Computed values

Task: estimate the DFT-LDA result for chalcopyrite MgGeAs2.
Answer: mean atomic volume 24 Å³ per atom

Task: estimate the DFT (PBEsol) result for anatase HfO2.
Answer: mean atomic volume 14 Å³ per atom
When HfO2 (P21/c) is measured, the volume is 11.53 Å³/atom (diffraction).

Task: estimate the Stillinger-Weber (force field) result for zinc-blende ZnS (+2% uniaxial strain along [110]).
Answer: total energy per atom referenced to zero strain 1.450 meV/atom and σ (uniaxial, tension positive) 1.236 GPa

Q: What does GW (G₀W₀@PBE) give for cubic BAs (+0.8% biaxial strain in the (111) plane)?
A: The calculated electronic band gap is 1.7 eV.
Measurements on unstrained BAs (cubic (zinc blende), F-43m) find a band gap of 1.82 eV (single crystal, 300 K, UV-visible absorption).

Q: What does PET-OMAD-S (machine-learned potential) give for hexagonal diamond Si (+3% biaxial strain in the (0001) plane)?
A: The total energy per atom referenced to zero strain is 20.98 meV/atom and the half-trace of the in-plane stress tensor (compression negative) is 5.491 GPa.

Task: estimate the DFT-LDA result for zinc-blende BN.
Answer: hole effective mass (harmonic mean over directions) 0.527 m_e

Task: estimate the DFT (PBEsol) result for ZnO (at 8 GPa).
Answer: lattice parameter a 3.185 Å, c 5.140 Å, ρ_calc 5.985 g/cm^3, average nearest-neighbor distance 1.941 Å, d_min(Zn–first shell) 1.941 Å and distance from zinc to the furthest atom in its first coordination sphere 1.948 Å
As measured, ZnO (wurtzite, P63mc) at ambient pressure has a = 3.25, c = 5.21 Å (300 K). As measured, ZnO (zincite, P63mc) at ambient pressure has a density of 5.6 g/cm³.

Q: What does DFT (PBEsol) give for hcp Zn (+3.6% uniaxial strain along [11-20], other dimensions held) (remark: doubtful: the k-mesh, or the interpolation on it, may be too coarse)?
A: The total energy per atom referenced to zero strain is 9.525 meV/atom and the σ (uniaxial, tension positive) is 5.627 GPa.